First-principles data

HfNb2Mn3 (P4/mmm) was studied in r2SCAN, where its magnetic moment equals 0.05 μ_B/atom.
Within DSH, Au₂BrI (P4̄2₁m) (at 0.5 GPa) is found to have a calculated smallest direct gap of 2.978 eV.
Within PBE0+SOC, BiScCd₂O₆ (R3) is found to have a calculated E_gap of 3.50 eV.
HgCd₃S₂Te₂ (R3m) was studied in Stillinger-Weber (force field), where its cell volume per atom equals 29.1 Å³ per atom.
Pb2AlNbO6 (P4/mmm) was studied in MACE-MPA-0 (machine-learned potential), where its bulk elastic modulus equals 166 GPa.
Within optB86b-vdW, RhAu (Fddd) is found to have a D(E) averaged from about 0.4 eV below to about 0.4 eV above EF of 1.282 states/eV per atom, a spin polarization around the Fermi energy of -5.70 % and a maximum local spin moment of 0.697 Bohr magnetons.
GaPSSe3 (P1) was studied in PBEsol, where its cell volume per atom equals 24.6 Å³ per atom.
AuCa₂N (R3m) was studied in r2SCAN, where its enthalpy of formation equals -0.91 eV atom⁻¹.
EuAg2GaGe (I4mm) was studied in HSE06, where its magnetic moment equals 1.44 μ_B/atom.
Within HSE06, InRh₂Co (Fm3̄m) is found to have an enthalpy of formation of -0.51 eV atom⁻¹.
Within LDA, MgBa₂TeO₆ (C2/m) (using the Sr₂MgTeO₆ cell parameters) is found to have a calculated E_gap of 2.72 eV.
AlGaIn₃P₅ (Cm) was studied in GFN1-xTB (tight binding), where its bulk elastic modulus equals 72 GPa.
YCaSb (P4/nmm) was studied in r2SCAN, where its mass per unit volume equals 4.613 g cm⁻³, its average nearest-neighbour interatomic distance equals 3.250 Å, its a equals 4.606 Å, its lattice constant c equals 8.507 Å and its average nearest-neighbor distance at the 8-coordinate Y site equals 3.256 Å.
Within HSE06, Zn₅Sr (P6/mmm) (remark: without LO-TO splitting) is found to have a highest-frequency Γ mode without LO–TO splitting of 188 cm^-1.
BiGaO3 (Cm) (at 3 GPa) was studied in r2SCAN, where its maximum first-shell bond length around oxygen equals 1.964 Å and its relative volume variation equals -3.260 %.
NiTeO (P4/nmm) was studied in HSE12s (remark: doubtful: it relaxed to a cell whose proportions differ from the given one's by over 8%), where its calculated E_gap equals 0.44 eV.
Within r2SCAN, InGaAl3N5 (Imm2) is found to have a polycrystalline transverse sound velocity of 4.637 km/s and a Debye temperature ΘD from the average sound velocity of 680.0 K.
Within PBEsol, Sr4SeS3 (Cmmm) is found to have a directionally averaged hole effective mass (harmonic mean) of 0.468 m_e, a GH of 33.08 GPa, an E_VRH of 81.62 GPa, a max. Γ phonon freq. (computed cell) of 232.9 cm^-1, a Poisson's ratio (Hill) of 0.234 and a vL (polycrystal) of 4.894 km/s.
Within PBEsol, KRbSb₂S₄ (C2) ((001) plane strained biaxially by +1.6%) is found to have a calculated smallest direct gap of 1.647 eV.
Experimentally, unstrained TiCu2Al (Fm-3m) has a volume of 13.66 Å³/atom (diffraction). TiCu2Al (Fm-3m) (+1.5% uniaxial strain along [110]) was studied in LDA, where its cell volume per atom equals 12.9 Å³ per atom.
Within r2SCAN, GaCdAsS (R3m) is found to have a directionally averaged hole effective mass (harmonic mean) of 0.150 m_e.
Rb₃KCl₄F₄ (Amm2) was studied in r²SCAN+rVV10, where its enthalpy of formation equals -2.06 eV atom⁻¹.
LuRu3B (Pm-3m) (on the lattice of HfRu3B) was studied in mBEEF, where its D(E) averaged from about 0.2 eV below to about 0.2 eV above EF equals 1.111 states/eV per atom.
TaInTlKSe₄ (I222) was studied in PET-OMAD-S+D3(BJ) (machine-learned potential), where its enthalpy of formation equals -0.61 eV atom⁻¹.